- AlLuLa2O6 (C2/m), -3.6% uniaxial strain parallel to [010]: PBEsol calculated lowest direct bandgap 3.804 eV
- LaLuGeI2, sheet, +1.2% biaxial strain in its plane: PBE electron effective mass 0.23 m_0
- MgSiO3 (Imm2), relaxed from the Imm2 structure: PBE+D3 electron effective mass 0.36 m_0
- AlLaO3 (Imma): r2SCAN enthalpy of formation -3.69 eV/atom [lab value: La2Al2O6 (R-3c): formation enthalpy -3588 kJ/mol (298 K)]
- Ni9FeMn2 (Cmmm), (001) in-plane biaxial strain of -2%: PBEsol electronic density of states near the Fermi level (within about 0.4 eV) 0.866 states/eV per atom, degree of spin polarisation around EF -7.72 %, largest single-site spin moment (m_max) 3.035 Bohr magnetons, E_strained − E_unstrained 8.901 meV atom⁻¹, mean in-plane normal stress in the tension-positive convention -6.518 GPa
- Ga2SrAs2 (P21/c), (001) in-plane biaxial strain of -1%: TASK calculated band gap Eg 1.94 eV
- HfSrO3 (P63/mmc), in the unit cell of SrTiO3: RPBE electron effective mass 0.49 m_0
- Mn2Y2Se7 (Fd-3m): PBEsol (remark: not the ground state) magnetic moment 0.56 μB/atom
- zinc-blende ZnS: r2SCAN0 calculated lowest direct bandgap 4.457 eV [lab value: band gap 3.54 eV (zincblende, 300 K, direct)]
- BaNiGeO4 (P212121): r2SCAN magnetic moment 0.00 μB/atom
- rutile GeO2 (P42/mnm), +1.6% uniaxial strain along [100]: SevenNet-l3i5 (machine-learned potential) cell volume per atom 9.8 Å3/atom [lab value: unstrained GeO2 (P42/mnm): volume 9.22 Å³/atom (diffraction)]
- Nb5Se4 (I4/m): r2SCAN a 9.939 angstrom, lattice parameter c 3.446 angstrom, mass density 7.614 g/cc, mean NN distance 2.637 angstrom [lab value: a = 9.871, c = 3.453 Å (Ti5Te4 type)]
- zinc-blende HgSe (F-43m), +4.5% biaxial strain in the (001) plane: PBEsol E_strained − E_unstrained 12.43 meV atom⁻¹, mean in-plane normal stress in the tension-positive convention 1.542 GPa
- Al2InP3 (P3m1), P = 6 GPa: PBE ΔV/V0 -6.751 %
- wurtzite CuCl: CHGNet 0.3.0 (machine-learned potential) cell volume per atom 19.7 Å3/atom [lab value: volume 21.25 Å³/atom (diffraction)]
- Sn2ZrPb3O9 (Cm), in the unit cell of Pb3ZrTi2O9: PBEsol lowest ω_opt(Γ) (< 0 if imaginary) -67.85 cm-1
- PbZnSSe (P3m1): PBEsol calculated band gap Eg 0.60 eV
- Pt2Si3 (P63/mmc), +2.4% equibiaxial strain in (0001), other strain components zero: RPBE electronic density of states near the Fermi level (within about 0.2 eV) 0.335 states/eV per atom, E_strained − E_unstrained 19.59 meV atom⁻¹, mean in-plane normal stress in the tension-positive convention 7.488 GPa
- CrTa2N3 (P-62m), P = 6 GPa: PBEsol magnetic moment 0.24 μB/atom
- Ti2ZrMoSi4 (C2/m): r2SCAN enthalpy of formation -0.55 eV/atom
- B2 AlRu, +1.6% uniaxial strain parallel to [001]: PET-MAD-S 1.6 (machine-learned potential) cell volume per atom 13.3 Å3/atom [lab value: unstrained AlRu (Pm-3m): volume 13.39 Å³/atom (diffraction)]
- Pb2Sn2SeTe3 (P4/mmm): MACE-MPA-0 (machine-learned potential) (remark: without LO-TO splitting) maximum zone-center phonon frequency (no LO-TO splitting) 137 cm-1
- chalcopyrite AlAgSe2 (I-42d), P = 3 GPa: LDA calculated lowest direct bandgap 1.001 eV [lab value: AlAgSe2 (I-42d) at ambient pressure: band gap 2.7 eV (powder, diffuse reflectance)]
- Bi2HfSrSb4 (P4/mmm), P = 3 GPa: r2SCAN+rVV10 (remark: doubtful: the k-mesh, or the interpolation on it, may be too coarse) N(EF) 0.681 states/eV per atom
- Ag3Cl2Br (Immm): GFN1-xTB (tight binding) orientationally averaged effective hole mass (harmonic average) 0.952 m_0, VRH shear modulus G 7.45 GPa, VRH Young's modulus 21.44 GPa, VRH Poisson's ratio 0.439, vL (polycrystal) 3.452 km/s
- Ge3Si5 (Amm2), +4.5% biaxial strain in the (001) plane: GFN1-xTB (tight binding) (remark: doubtful: the gap is so narrow that the bands may be crossed or inverted) calculated lowest direct bandgap 0.025 eV
- VNbTa2O10 (Pm), (001) in-plane biaxial strain of -0.8%: PET-OMat-S (machine-learned potential) E_strained − E_unstrained 1.231 meV atom⁻¹, mean in-plane normal stress in the tension-positive convention -1.802 GPa
- brookite TiO2, +5.4% shear deformation between [010] and [001]: PBE calculated band gap Eg 2.51 eV [lab value: unstrained TiO2 (brookite, Pbca): band gap 3.0 eV]
- WO2 (Fm-3m): PBE+D3(BJ) mass density 12.02 g/cc, mean NN distance 2.132 angstrom, a 4.923 angstrom, shortest interatomic distance involving W 2.132 angstrom [lab value: WO2 (δ, P21/c): density 10.82 g/cm³ (theoretical (X-ray) density)]
- TiPbS3 (Pm-3m), P = 6 GPa: PET-OMat-S (machine-learned potential) cell volume per atom 20.4 Å3/atom
- Ca3ZnO4 (Pm-3m): PBE electron effective mass 0.19 m_0
- W4S5Se3 (P3m1), (0001) in-plane biaxial strain of -1%: PBE+D3(BJ) electron effective mass 0.59 m_0